crystal; symmetry; functional; remark; formation enthalpy [eV/atom]; lab value
monoclinic molybdenum sesquisulfide; P21/m; rev-vdW-DF2; -; -0.8; formation enthalpy = -387 kJ/mol (298 K)
Sm2Mn3Sb4S12; C2/m; PBE+D3; D3 may have made this false; -0.9; -
monoclinic Ba2B6O13H4; P21; RPBE; -; -2.1; -
pyrite-type ruthenium dioxide; -; SCAN; -; -1.2; RuO2 (P42/mnm): formation enthalpy = -305.1 kJ/mol (298 K, Kubaschewski thermochemical tables)